Compound, Space group, Case, experiment, Method, Remark, Result
Rb2PdO2, Immm, "N_O defect, 1 in 14", -, DD-RSH-CAM, -, theoretical largest spacing between adjacent energy levels near the Fermi level 3.800 eV; theoretical ε(lowest unoccupied) − ε(highest occupied) 3.800 eV; net spin magnetisation per cell 1 Bohr magnetons; maximum atom-resolved spin moment 0.703 Bohr magnetons
Rb2PdF2Cl2, Pmm2, "neutral Cl_i defect, 28-atom cell", -, rVV10, -, theoretical largest spacing between adjacent energy levels near the Fermi level 1.477 eV; theoretical ε(lowest unoccupied) − ε(highest occupied) 0.000 eV
Sr2CaPbS4, P2/m, "Al_Pb defect, 25% Al", -, HSE, -, theoretical largest spacing between adjacent energy levels near the Fermi level 2.301 eV; theoretical ε(lowest unoccupied) − ε(highest occupied) 0.000 eV
HfSn2Pt2S10, P3m1, "Ga_Sn defect (site 1 of 2), 1 in 6", -, HSE, -, theoretical largest spacing between adjacent energy levels near the Fermi level 0.821 eV; theoretical ε(lowest unoccupied) − ε(highest occupied) 0.000 eV
GaAl3P3As, Pm, "neutral Al-on-P antisite (next to 3 Al and 1 Ga), 32-atom cell", -, HSEsol, "doubtful: the moment doesn't fit the electron count, so bands are partly filled on this k-mesh", theoretical largest spacing between adjacent energy levels near the Fermi level 0.249 eV; theoretical ε(lowest unoccupied) − ε(highest occupied) 0.000 eV; net spin magnetisation per cell 1 Bohr magnetons; maximum atom-resolved spin moment 0.115 Bohr magnetons
HfSi2O6, C2/c, "neutral Si_Hf defect, 36-atom cell", -, DSH+SOC, -, theoretical largest spacing between adjacent energy levels near the Fermi level 9.086 eV; theoretical ε(lowest unoccupied) − ε(highest occupied) 9.086 eV
Li5NbO5, C2/c, -, -, HSE, -, theoretical largest spacing between adjacent energy levels near the Fermi level 5.593 eV; theoretical ε(lowest unoccupied) − ε(highest occupied) 5.593 eV
Ca3Mg2Cu2As4, P-3m1, -, -, r2SCAN+D4, -, theoretical largest spacing between adjacent energy levels near the Fermi level 0.553 eV; theoretical ε(lowest unoccupied) − ε(highest occupied) 0.553 eV
wurtzstannite copper zinc silicon selenide, -, "Bi_Si defect, 1 in 4", "undoped Cu2ZnSiSe4 (wurtz-stannite, Pmn21): band gap 2.2 eV (300 K, indirect)", LDA, -, theoretical largest spacing between adjacent energy levels near the Fermi level 0.602 eV; theoretical ε(lowest unoccupied) − ε(highest occupied) 0.000 eV
CrAlF6, R-3, "neutral V_Al defect, 32-atom cell", -, HSE, doubtful, theoretical largest spacing between adjacent energy levels near the Fermi level 2.940 eV
CsAg2Br3, Cmcm, "Cl_Br defect (4-fold site), 1 in 12", -, HSE06@PBE, -, theoretical largest spacing between adjacent energy levels near the Fermi level 3.364 eV; theoretical ε(lowest unoccupied) − ε(highest occupied) 3.364 eV
InGaWO6, P-421m, "Al_Ga defect, 1 in 4", -, HSE, -, theoretical largest spacing between adjacent energy levels near the Fermi level 3.052 eV; theoretical ε(lowest unoccupied) − ε(highest occupied) 3.052 eV
ordered In0.75Al0.25N, Pmm2, "Pb_In defect (site 2 of 2), 1 in 12", -, LDA, -, theoretical largest spacing between adjacent energy levels near the Fermi level 0.576 eV; theoretical ε(lowest unoccupied) − ε(highest occupied) 0.000 eV
Ag2Hg7P8Br6, C2/m, "Zn_Ag defect, 1 in 4", -, GGA-PBEsol, -, theoretical largest spacing between adjacent energy levels near the Fermi level 0.549 eV; theoretical ε(lowest unoccupied) − ε(highest occupied) 0.000 eV
In2Al5As7, Cm, -, -, GGA-PBEsol, -, theoretical largest spacing between adjacent energy levels near the Fermi level 1.127 eV; theoretical ε(lowest unoccupied) − ε(highest occupied) 1.127 eV
CsRbTeF6, P3, -, -, GGA-PBEsol, -, theoretical largest spacing between adjacent energy levels near the Fermi level 4.524 eV; theoretical ε(lowest unoccupied) − ε(highest occupied) 4.524 eV
MgCdZnO3, P2/m, "neutral V_O defect (next to 2 Cd and 4 Mg), 24-atom cell", -, r²SCAN, -, theoretical largest spacing between adjacent energy levels near the Fermi level 1.638 eV; theoretical ε(lowest unoccupied) − ε(highest occupied) 1.638 eV
CaTiP2O8, C2/m, "neutral P_i defect, 36-atom cell", -, DD-r2SCANH, doubtful, theoretical largest spacing between adjacent energy levels near the Fermi level 2.886 eV
NaGaAs, C2/m, "neutral Ga_As defect, 36-atom cell", -, HSE, "doubtful: the k-mesh, or the interpolation on it, may be too coarse", theoretical largest spacing between adjacent energy levels near the Fermi level 0.254 eV
KBaHgSb, F-43m, -, -, PBEsol+D3(BJ), -, theoretical largest spacing between adjacent energy levels near the Fermi level 0.797 eV; theoretical ε(lowest unoccupied) − ε(highest occupied) 0.797 eV
AgTl2CrCl6, C2/m, "neutral Cl_i defect, 30-atom cell", -, HSE, -, theoretical largest spacing between adjacent energy levels near the Fermi level 2.645 eV; theoretical ε(lowest unoccupied) − ε(highest occupied) 0.232 eV; net spin magnetisation per cell 8 Bohr magnetons; maximum atom-resolved spin moment 2.839 Bohr magnetons
M-YTaO4, C2/c, -, "optical gap 5.0 eV (single crystal, absorption edge from Tauc plots of polarized transmittance)", PBEsol+SOC, -, theoretical largest spacing between adjacent energy levels near the Fermi level 3.909 eV; theoretical ε(lowest unoccupied) − ε(highest occupied) 3.909 eV
ordered Ga0.75Al0.25P0.5Sb0.5, Pm, "Ge_Ga defect (site 3 of 3), 1 in 12", -, r2SCAN+D3(BJ)+SOC, -, theoretical largest spacing between adjacent energy levels near the Fermi level 0.237 eV; theoretical ε(lowest unoccupied) − ε(highest occupied) 0.000 eV
K2PbSn2Se4, C2/m, -, -, vdW-DF2, -, theoretical largest spacing between adjacent energy levels near the Fermi level 0.733 eV; theoretical ε(lowest unoccupied) − ε(highest occupied) 0.733 eV